Crystal & Symmetry & System & Method & Remark & Result & experiment \\
\hline
ordered Na$_{0.5}$Li$_{0.5}$AlSe$_2$ & #123 & - & GGA-PBE & - & volume 19.7 Å³ per atom & - \\
SnSSe & - & isolated sheet, uniaxially strained by +2.4% along a shortest lattice vector & HSE06@PBE & doubtful & electron affinity 5.36 eV & - \\
BaCr$_2$SnO$_6$ (barium chromium tin oxide) & #123 & in the BaTi$_2$SnO$_6$ lattice & GGA-PBEsol & - & mean distance to the nearest neighbour 2.115 Å; mean distance from the Cr site to its 6 nearest neighbours 1.969 Å & - \\
PbCdSb$_4$O$_{12}$ & #162 & - & GGA-PBEsol & - & calculated smallest direct gap 2.275 eV & - \\
PbGe$_7$ (lead germanide) & #156 & +2.4% uniaxial strain parallel to [1-100] & GFN1-xTB (tight binding) & - & volume 26.4 Å³ per atom & - \\
LiPbAs & P42/mmc & - & PET-MAD-S 1.6 (machine-learned potential) & without LO-TO splitting & top optical phonon 545 cm⁻¹ & - \\
GeHfO4 & Cmmm & - & GGA-PBEsol & - & lowest optical phonon at the zone centre (negative if imaginary) 132.1 cm⁻¹; mean electronic relative permittivity 4.686; long-wavelength refractive index (mean over directions) 2.165 & - \\
Zr2TiGeO8 & Cm & -2.4% biaxial strain in the (010) plane & LDA & doubtful & hole mass (harmonic mean over directions) 2.903 m_e & - \\
Sc$_2$GaN$_3$ (scandium gallium nitride) & #164 & -0.5% (0001) biaxial strain & GW (G₀W₀@PBE) & - & calculated band gap 1.74 eV & - \\
Fe5Ni3 & C222 & +2% biaxial strain in the (001) plane & EAM (force field) & doubtful: it relaxed to a cell whose proportions differ from the given one's by over 8% & volume 11.4 Å³ per atom & - \\
Hf$_3$N$_4$ (hafnium nitride) & #220 & - & GGA-PBE & - & calculated band gap 1.91 eV & Hf3N4 (cubic Th3P4 type, I-43d): band gap 1.8 eV (nearly direct; spectroscopy combined with theory, soft X-ray spectroscopy) \\
In2S3 & R-3m & +0.75% biaxial strain in the (0001) plane & PET-OMat-S+D3(BJ) (machine-learned potential) & without LO-TO splitting & top optical phonon 285 cm⁻¹ & unstrained In2S3 (tetragonal defect spinel, I41/amd): highest zone-centre phonon 367 cm⁻¹ (Raman scattering) \\